ErAgSe2 (P212121): theory against experiment

Volume: calculated: r2SCAN+rVV10 23.85 Å³/atom; r²SCAN 24.33 Å³/atom | experiment: 24.69 Å³/atom (diffraction); 24.79 Å³/atom (diffraction)
Density: calculated: r²SCAN 7.39 g/cm³; r2SCAN+rVV10 7.54 g/cm³ | experiment: 7.25 g/cm³ (orthorhombic, AgErSe2 type, direct density measurement); 7.32 g/cm³ (directly measured, not X-ray density)